{"compound": "Ni2GeSi", "system": "slab model of the (100) surface, approx. thickness 9 Å, Ti instead of the outermost Ge", "method": "DFT-PBEsol", "near-Fermi-level density of states (DOS, window half-width ≈ 0.2 eV) [states/eV per atom]": 0.515}
{"compound": "Al2YLaO6", "space_group": "R32, no. 155", "method": "DFT-PBE", "average volume per atom [Å³ per atom]": 11}
{"compound": "RuHf", "system": "slab model of the (110) surface, approx. thickness 9 Å, Zr instead of the outermost Hf", "method": "DFT-PBEsol", "near-Fermi-level density of states (DOS, window half-width ≈ 0.2 eV) [states/eV per atom]": 0.741}
{"compound": "PtSi4", "space_group": "P4/nbm, no. 125", "system": "(101) surface plane, film thickness 3.6 Å", "method": "DFT-PBE", "γ_surf [J/m2]": 0.7}
{"compound": "Sr3ZrHfSnO9", "space_group": "Amm2", "method": "PW91", "heat of formation [eV atom⁻¹]": -3.0}
{"compound": "Ti3Hg", "space_group": "Pm-3m, no. 221", "system": "Ga on the Hg site, 1-in-8 replacement", "method": "DFT (LDA)", "energy of substitution [eV]": -1.0}
{"compound": "Ni3Al4", "space_group": "C2/m", "method": "DFT-PBEsol", "remark": "doubtful: it includes the strain energy of another functional's geometry", "heat of formation [eV atom⁻¹]": -0.4}
{"compound": "Al3GaO6", "space_group": "R3, no. 146", "system": "Sn on the Al site (site 1 of 3), 1-in-12 replacement", "method": "SevenNet-0+D3(BJ) (machine-learned potential)", "energy of substitution [eV]": 5.4}
{"compound": "NiFeS4", "space_group": "P2/m, no. 10", "method": "MACE-MPA-0 (machine-learned potential)", "arithmetic mean of the Voigt and Reuss shear moduli [GPa]": 74.19, "modulus of elasticity (Hill average) [GPa]": 185.9, "VRH Poisson's ratio": 0.253, "isotropic aggregate VP [km/s]": 6.839, "S-wave velocity of the polycrystalline material [km/s]": 3.934, "Debye temperature derived from elastic moduli [K]": 539.5}
{"compound": "SiGeS4O12", "space_group": "P-1", "method": "DFT-PBE", "mixing energy relative to GeS2O6 and SiS2O6 in the P21/c structure [meV per atom]": 1.548}
{"compound": "ZnCdTe2", "space_group": "P3m1, no. 156", "method": "PET-MAD-S 1.6 (machine-learned potential)", "average volume per atom [Å³ per atom]": 32}
{"compound": "akimotoite (magnesium metasilicate)", "space_group": "R-3, no. 148", "system": "(0001) surface plane, film thickness 9.2 Å", "method": "PBE+D3", "ionization energy [eV]": 5.1}
{"compound": "SnPb2SeTe2", "space_group": "Imm2, no. 44", "system": "(100) surface plane, film thickness 6.7 Å", "method": "DFT-HSE06", "remark": "doubtful: the step to a band edge, which was taken from another method's bands, may not hold here", "calculated bandgap energy [eV]": 0.2}
{"compound": "Ag4Br3Cl", "space_group": "Pm-3m, no. 221", "system": "neutral native Cl interstitial, 32-site supercell", "method": "DFT-PBE", "largest displacement of a host atom [Å]": 0.962}
{"compound": "InYCl2", "space_group": "R3m, no. 160", "method": "PBE+D3(BJ)", "average volume per atom [Å³ per atom]": 26}
{"compound": "cubic rubidium selenide", "experiment": "volume = 42.97 Å³/atom (diffraction)", "method": "DFT-PBEsol", "average volume per atom [Å³ per atom]": 42}
{"compound": "VTi2N3", "space_group": "I4/mmm, no. 139", "system": "(001) surface plane, film thickness 18.8 Å", "method": "DFT-PBEsol", "γ_surf [J/m2]": 1.2}
{"compound": "CuAu-type BiNa", "system": "neutral native Bi interstitial, 32-site supercell", "method": "r²SCAN+D3(BJ)", "near-Fermi-level density of states (DOS, window half-width ≈ 0.4 eV) [states/eV per atom]": 0.350}
{"compound": "Ga3Al2InN6", "space_group": "Cm, no. 8", "method": "PBE+D3(BJ)", "average volume per atom [Å³ per atom]": 12}
{"compound": "BC2N", "space_group": "P222_1, no. 17", "system": "neutral native N interstitial, 64-atom supercell at -0.8% equibiaxial strain parallel to (010), pure elements as reservoirs", "method": "SevenNet-0 (machine-learned potential)", "formation enthalpy [eV]": 5.1}
{"compound": "ZnTe (zinc telluride)", "space_group": "F-43m, no. 216", "system": "neutral native Te interstitial, 32-site supercell", "method": "DFT-PBE", "largest displacement of a host atom [Å]": 1.388}
{"compound": "Sn3In", "space_group": "Fm-3m, no. 225", "method": "DFT-PBEsol", "highest phonon frequency at q = 0 for the cell used in the calculation [cm^-1]": 90.07}
{"compound": "orthorhombic NiGe", "space_group": "Pnma", "system": "(010) surface, 5.2 Å film", "method": "DFT (LDA)", "vacuum work function [eV]": 4.5}
{"compound": "ZrTaC2", "space_group": "P4/mmm", "method": "PET-OMAD-S (machine-learned potential)", "arithmetic mean of the Voigt and Reuss shear moduli [GPa]": 161.7, "modulus of elasticity (Hill average) [GPa]": 402.2, "mixing energy relative to ZrC and TaC in the Fm-3m structure [meV per atom]": -39.68, "VRH Poisson's ratio": 0.244, "isotropic aggregate VP [km/s]": 6.741, "S-wave velocity of the polycrystalline material [km/s]": 3.923}
{"compound": "Ga2AsCl", "space_group": "Pmn2_1, no. 31", "method": "PBE+D4", "remark": "doubtful: the cell's symmetry or starting geometry may have kept it from a lower structure", "heat of formation [eV atom⁻¹]": -0.4}
{"compound": "AlMo2WN4", "space_group": "P1, no. 1", "method": "DFT-PBE", "near-Fermi-level density of states (DOS, window half-width ≈ 0.4 eV) [states/eV per atom]": 0.404}
{"compound": "HfO2", "space_group": "P42/nmc", "experiment": "HfO2 (phase not stated): band gap = 5.65 eV (300 K)", "method": "DFT-HSE06", "calculated bandgap energy [eV]": 6.3}
{"compound": "O3-ScNaO2", "experiment": "a = 3.166, c = 16.27 Å (diffraction)", "method": "DFT-PBEsol", "a-axis lattice constant [Å]": 3.146, "lattice parameter c [Å]": 16.24, "mass density [g cm⁻³]": 3.576, "mean NN distance [Å]": 2.199, "minimum nearest-neighbour distance [Å]": 2.123}
{"compound": "Bi3SbSe3Te3", "system": "neutral Te vacancy defect (next to 3 Bi) in a sheet, 20-site supercell", "method": "DFT-HSE06", "remark": "doubtful", "EA [eV]": 4.6}
{"compound": "Zr2SrBaO6", "space_group": "I4mm, no. 107", "method": "rigid-ion Morse (force field)", "remark": "doubtful", "Debye temperature derived from elastic moduli [K]": 573.4}
{"compound": "MnFe2", "space_group": "Cmmm", "method": "MEAM (force field)", "arithmetic mean of the Voigt and Reuss shear moduli [GPa]": 74.24, "modulus of elasticity (Hill average) [GPa]": 193.1}
{"compound": "C49 titanium disilicide", "space_group": "Cmcm, no. 63", "system": "(001) surface plane, film thickness 8.9 Å", "experiment": "TiSi2 (Fddd): work function = 4 eV", "method": "DFT-r2SCAN", "vacuum work function [eV]": 4.6}